Calculations on a lutetium dopant on a lanthanum site in rhombohedral CsLaSTe (space group R3m, #160) (1 in 13) with DD-RSH-CAM yield a calculated largest eigenvalue gap in the neighborhood of the Fermi level of 2.847 eV and a calculated ε(lowest unoccupied) − ε(highest occupied) of 2.847 eV.
Calculations on a phosphorus dopant on a sulfur site in monoclinic SnS2 (space group C2/m, #12) (1 in 24) with HSE06+D3(BJ) yield a calculated largest eigenvalue gap in the neighborhood of the Fermi level of 1.988 eV, a calculated ε(lowest unoccupied) − ε(highest occupied) of 1.988 eV, a total spin magnetic moment of the cell of 1 μB and a largest on-site spin moment of 0.558 μB. Experimentally, SnS2 (P-3m1) has a band gap of 2.28 eV (single crystal, p-type, halogen-free vapor transport, 5% excess sulfur).
With HSE06 hybrid DFT, we obtain for a neutral Cd vacancy (site 5 of 5) in MgCd5Se2Te4 (space group P3m1) (36-atom cell) (remark: doubtful: the moment doesn't fit the electron count, so bands are partly filled on this k-mesh) a calculated largest eigenvalue gap in the neighborhood of the Fermi level of 1.374 eV, a calculated ε(lowest unoccupied) − ε(highest occupied) of 0.000 eV, a total spin magnetic moment of the cell of 0.990 μB and a largest on-site spin moment of 0.423 μB.
Calculations on a neutral cadmium vacancy defect (site 3 of 5) in monoclinic Cd5Zn2S7 (space group Cm, #8) (28-atom cell) with HSE06 hybrid DFT yield a calculated largest eigenvalue gap in the neighborhood of the Fermi level of 2.327 eV and a calculated ε(lowest unoccupied) − ε(highest occupied) of 0.000 eV.
Calculations on a cesium dopant on a barium site in monoclinic BaSF (space group C2/m, #12) (1 in 8) with HSE06 hybrid DFT yield a calculated largest eigenvalue gap in the neighborhood of the Fermi level of 3.030 eV, a calculated ε(lowest unoccupied) − ε(highest occupied) of 0.389 eV, a total spin magnetic moment of the cell of 1 μB and a largest on-site spin moment of 0.208 μB. Experimentally, undoped BaSF (C2/m) has a band gap of 2.7 eV (optical reflectance).
With HSE06 hybrid DFT, we obtain for an arsenic dopant on a selenium site (next to 3 Cu and 1 Hf) in triclinic Cu2HfSe2Te (space group P-1, #2) (1 in 8) a calculated largest eigenvalue gap in the neighborhood of the Fermi level of 0.585 eV and a calculated ε(lowest unoccupied) − ε(highest occupied) of 0.000 eV.
With HSEsol, we obtain for a sulfur dopant on an oxygen site (site 2 of 5) in monoclinic La2BiO5 (space group C2, #5) (1 in 20) a calculated largest eigenvalue gap in the neighborhood of the Fermi level of 1.670 eV and a calculated ε(lowest unoccupied) − ε(highest occupied) of 1.670 eV.
With HSE06 hybrid DFT, we obtain for hexagonal CsH (space group P-6m2, #187) a calculated largest eigenvalue gap in the neighborhood of the Fermi level of 3.582 eV and a calculated ε(lowest unoccupied) − ε(highest occupied) of 3.582 eV. Experimentally, CsH (Fm-3m) has a band gap of 4.4 eV (at zero pressure).
With DFT (PBEsol), we obtain for a selenium dopant on an oxygen site (5-fold site) in cubic Mg6ZrO8 (space group Fm-3m, #225) (1 in 32) a calculated largest eigenvalue gap in the neighborhood of the Fermi level of 3.026 eV and a calculated ε(lowest unoccupied) − ε(highest occupied) of 3.026 eV.
Calculations on a neutral phosphorus vacancy defect (site 1 of 5) in monoclinic Ga5Al2P5As2 (space group Cm, #8) (28-atom cell) with HSE06 hybrid DFT yield a calculated largest eigenvalue gap in the neighborhood of the Fermi level of 0.530 eV and a calculated ε(lowest unoccupied) − ε(highest occupied) of 0.000 eV.
Calculations on a lead dopant on a bismuth site in rhombohedral Cs2InBiI6 (space group R-3, #148) (1 in 4) with HSE06 hybrid DFT yield a calculated largest eigenvalue gap in the neighborhood of the Fermi level of 0.834 eV and a calculated ε(lowest unoccupied) − ε(highest occupied) of 0.000 eV.
Calculations on a neutral hydrogen interstitial defect in rhombohedral CdCrF6 (space group R-3, #148) (32-atom cell) with r²SCANh yield a calculated largest eigenvalue gap in the neighborhood of the Fermi level of 1.397 eV, a calculated ε(lowest unoccupied) − ε(highest occupied) of 0.261 eV, a total spin magnetic moment of the cell of 9 μB and a largest on-site spin moment of 2.156 μB.